Simulation summary

With SevenNet-0 (machine-learned potential), we obtain for Hf2MoTi2S5Se5 (Cm, no. 8) (remark: doubtful: it includes the strain energy of another functional's geometry) a formation enthalpy of -1.18 eV per atom. Calculations on the (110) surface plane of ZrNb3C2N2 (P4/mmm, no. 123) (thickness t = 4.5 Å) with PET-OMat-S (machine-learned potential) yield a γ_surf of 1.18 J m⁻². Calculations on Rh substituting for S (site 1 of 3) in Cu2C3S3 (P-1) (1 in 12) with HISS yield a density of electronic states g(E) within roughly 0.4 eV on either side of the Fermi level of 0.181 states/eV per atom. Calculations on the (100) surface plane of Ir3CuZn4 (I4/mmm, no. 139) (thickness t = 10.5 Å) with HSE06 (remark: doubtful: it includes the strain energy of another functional's geometry) yield a γ_surf of 1.77 J m⁻². Calculations on a neutral S monovacancy (V_S) (site 6 of 6) in CdHg3Zn2S6 (P3m1, no. 156) (vs. pure elements, 36 atoms/cell) with HSE06 yield a formation enthalpy of 2.29 eV. Calculations on the (110) surface plane of Ga2GeTe (I-42d, no. 122) (thickness t = 16.8 Å) with LDA (remark: doubtful: it includes the strain energy of another functional's geometry) yield a γ_surf of 0.68 J m⁻². With r2SCAN, we obtain for a S-on-O substitution (S_O) (3-fold site) in AgAlO2 (Pna21, no. 33) (1-in-16 replacement) (remark: doubtful: two programs disagree under PBEsol) an energy of substitution of 2.70 eV. With r²SCAN+D3(BJ), we obtain for WVS4 (P-3m1) a density of electronic states g(E) within roughly 0.4 eV on either side of the Fermi level of 0.158 states/eV per atom, an electron spin polarization in an energy window around E_F of -53.03 % and a maximum site-projected spin moment of 0.951 μB. Calculations on a Mg-on-Ag substitution (Mg_Ag) in AgCu4AuSn2 (Amm2, no. 38) (1-in-4 replacement) with PBEsol yield a density of electronic states g(E) within roughly 0.4 eV on either side of the Fermi level of 0.258 states/eV per atom. Calculations on SrBiO2Br (P21/m, no. 11) with r²SCAN+rVV10 yield an average volume per atom of 22.7 Å³/atom. Experiment gives SrBiO2Br (Cmcm) a volume of 20.88 Å³/atom (diffraction). With PBEsol, we obtain for UCoAs2 (P4/nmm) a unit-cell parameter a of 3.913 Å, a c-axis lattice parameter of 8.809 Å, a mass density of 11.00 g cm⁻³, an average nearest-neighbor distance of 2.605 Å and a minimum interatomic distance of 2.380 Å. Experiment gives it a = 3.962, c = 9.149 Å (diffraction). Calculations on a neutral S interstitial in Cd2ZnS3 (Pmn21) (24-atom cell, from the pure elements) with PBEsol yield a formation enthalpy of 1.56 eV.